{"formula": "CdZnO₂", "sg": "P3m1", "xc": "revPBE+D3", "V/N [Å^3/atom]": 14.7}
{"formula": "GeSb2Se4", "sg": "I-4m2", "xc": "PBE", "formation energy [eV/atom]": -0.16}
{"formula": "K₂Na₂OI₂", "sg": "I4/mmm", "xc": "PBEsol", "remark": "doubtful", "hole effective mass mh* harmonically averaged over directions [mₑ]": 1.468}
{"formula": "TlInNP", "sg": "R3m", "case": "pressure: 1.5 GPa", "xc": "PBEsol", "density of states at the Fermi energy [states/eV per atom]": 0.192}
{"formula": "Nb₂Mo₂S₃Se₅", "sg": "P3m1", "xc": "GFN1-xTB (tight binding)", "remark": "without LO-TO splitting", "top zone-centre optical mode [cm-1]": 356}
{"formula": "ZnPb", "sg": "P6̄m2", "xc": "PBEsol", "calculated electronic band gap [eV]": 0.00}
{"formula": "HfNb3Si2C6", "sg": "P3m1", "xc": "r2SCAN", "formation energy [eV/atom]": -0.14}
{"formula": "Co₂PdNi", "sg": "Cmmm", "xc": "EAM (force field)", "bulk elastic modulus [GPa]": 167}
{"formula": "SnGeO₂", "sg": "P4/nmm", "case": "biaxial ε∥ = -1.5%, (001) plane", "xc": "LDA", "wavenumber of the lowest-lying optical phonon at the Brillouin zone centre (negative if imaginary) [cm-1]": 55.16}
{"formula": "calcium phosphide", "sg": "P3̄m1", "case": "+2% uniaxial strain parallel to [112̄0]", "xc": "PET-OMat-S (machine-learned potential)", "remark": "doubtful: it relaxed to a cell whose proportions differ from the given one's by over 8%", "V/N [Å^3/atom]": 26.7}
{"formula": "CdB₂HfO₆", "sg": "R3̄", "xc": "PBEsol", "cell length a [Å]": 4.903, "lattice constant c [Å]": 15.61, "ρ [g/cm³]": 6.264, "average nearest-neighbor distance [Å]": 1.545, "minimum first-shell coordination distance d_min of O [Å]": 1.381, "longest O–neighbour distance in the first coordination sphere [Å]": 1.381}
{"formula": "Ge₃Sn", "sg": "C2/m", "xc": "PBEsol", "cell length a [Å]": 15.46, "unit-cell parameter b [Å]": 4.158, "lattice constant c [Å]": 7.206, "ρ [g/cm³]": 5.439, "average nearest-neighbor distance [Å]": 2.509, "conventional-cell β [degrees]": 117.4}
{"formula": "antifluorite magnesium germanide", "sg": "Fm3̄m", "xc": "LDA", "bulk elastic modulus [GPa]": 57, "experimental value": "bulk modulus 54.6 GPa (single crystal, from measured single-crystal elastic constants)"}
{"formula": "H₂Hg₂SiO₅", "sg": "Imm2", "xc": "PBEsol", "V/N [Å^3/atom]": 14.5}
{"formula": "Sb₂AlGaO₆", "sg": "R3̄", "case": "pressure: 15 GPa", "xc": "PBE", "calculated min. direct gap [eV]": 2.864}
{"formula": "hafnium diselenide", "case": "nanosheet, biaxial in-plane strain ε = +2%", "xc": "PBE", "E_vac − E_CBM [eV]": 4.81}